DFT results

Within GGA-PBEsol, CdZnSSe (Pmm2, no. 25) (remark: doubtful) is found to have a static dielectric constant κ of 10.3.

Within rigid-ion Morse (force field), titanium orthosilicate (Cmmm, no. 65) is found to have a lowest optical phonon frequency at Γ (imaginary shown as negative) of 37.90 cm⁻¹.

zirconium titanate (I$\bar{4}$m2, no. 119) (ε_[110] = -0.5%, uniaxial) was studied in rigid-ion Morse (force field) (remark: without LO-TO splitting), where its highest-frequency Γ mode without LO–TO splitting equals 945 cm⁻¹. As measured, unstrained ZrTiO4 (zirconium titanate, Zr/Ti disordered, Pbcn) has a highest zone-centre phonon of 790 cm⁻¹ (powder, Raman spectroscopy).

CdZn2S3 (P3m1) (+0.8% biaxial strain in the (0001) plane) was studied in GGA-PBEsol, where its electron effective mass m* equals 0.15 m_0.

Within HSE06 hybrid DFT, Ba2TiVO6 (P4/mmm) (+3% uniaxial strain along [001]) is found to have a calculated band gap of 0.00 eV.

Within PET-OMAD-S (machine-learned potential), a freestanding sheet of HfZrS$_4$ (uniaxial strain ε$_{yy}$ = +3%, y in-plane and ⊥ shortest lattice vector) is found to have an elastic strain energy of 7.196 meV atom⁻¹ and a 2D uniaxial stress σ (positive in tension) of 2.013 N/m.

Within GGA-PBEsol, GaBAs$_2$ (P$\bar{4}$m2, no. 115) is found to have an elastic tensor component C$_{33}$ of 180.2 GPa, an elastic tensor component C$_{44}$ of 80.74 GPa, a polycrystalline Poisson's ratio ν (Hill average) of 0.216, a Vickers hardness predicted by an empirical model of 10.16 GPa, an isotropic aggregate V$_P$ of 5.886 km/s and a transverse wave speed c$_T$ in a polycrystalline solid of 3.541 km/s.

Sc3Si6N11 (P4bm) (on the lattice of Y3Si6N11) was studied in GGA-PBEsol, where its average nearest-neighbour interatomic distance equals 1.796 angstrom and its avg. 1NN shell distance (Sc site) equals 2.369 angstrom.

W$_4$Se$_7$Te (P3m1, no. 156) (+3% equibiaxial strain in (0001)) was studied in PBE+D3(BJ), where its strain perpendicular to the (0001) plane equals -1.129 %.

Within GGA-PBEsol, InAlN$_2$ (P3m1, no. 156) (under uniaxial strain of +1.5% in the [0001] direction, other dimensions fixed) is found to have an elastic strain energy of 2.751 meV atom⁻¹ and a uniaxial tensile stress (negative in compression) of 4.884 GPa.

Within LDA (VWN), WTi$_3$O$_8$ (P2/m, no. 10) (remark: doubtful) is found to have an electronic DOS in a window of about ±0.4 eV centered on the Fermi energy of 0.395 states/eV per atom.

Within HSE06@PBE, matlockite-type bismuth oxide bromide (+0.8% equibiaxial strain in (001)) is found to have a calculated band gap of 2.99 eV. Measurements on unstrained BiOBr (P4/nmm) find a band gap of 2.6 eV (approximate value).